* orthorhombic MgZn<sub>3</sub>O<sub>4</sub> (Cmmm, No. 65): GGA-PBEsol calculated minimum direct energy gap 1.324 eV; vs experiment: MgZn3O4 (alloy, P63mc): band gap 3.83 eV (film, optical absorption)